1. Au4La [I4/mmm]: PBEsol near-Fermi-level density of states (DOS, window half-width ≈ 0.2 eV) 0.364 states/eV per atom, modulus of rigidity (Hill average) 20.34 GPa, VRH-averaged elastic modulus E 57.63 GPa, c11 159.3 GPa, c12 112.7 GPa, c13 86.59 GPa
2. SrAuZnSi2 [I-4m2]: PBEsol V/N 19 Å³/atom
3. KCsTe [F-43m]: PBEsol orientationally averaged electronic relative permittivity εr,∞ 3.611, n∞ (orientational average) 1.900, signed birefringence (nε − nω) 0.000
4. TaN [P63/mmc]: r2SCAN+rVV10 V/N 11 Å³/atom [experimental value: volume = 9.89 Å³/atom (diffraction)]
5. RuNb2 [P-3m1], at 6 GPa: PBEsol V/N 16 Å³/atom
6. AcLi2NaP2 [P-3m1], -3% biaxial strain in the (0001) plane: r2SCAN theoretical band gap Eg 1.1 eV
7. Mg4Sb2O [I4/mmm]: MS-PBEl V/N 20 Å³/atom
8. Pt4Co [I4/m]: PBEsol bulk modulus B0 270 GPa
9. ScLuAs2O8 [I-4m2]: MACE-MPA-0 (machine-learned potential) (remark: without LO-TO splitting) top zone-centre optical mode 867 cm⁻¹
10. Sc3Pt2Mg [P4/mmm]: LDA V/N 18 Å³/atom
11. CaB2SiO6 [R-3]: LDA orientationally averaged electronic relative permittivity εr,∞ 3.172, n∞ (orientational average) 1.781, signed birefringence (nε − nω) -0.097
12. CsKIn2Pb2 [P4mm], +1.12% shear strain between [100] and [001]: r2SCAN (remark: doubtful) near-Fermi-level density of states (DOS, window half-width ≈ 0.2 eV) 0.176 states/eV per atom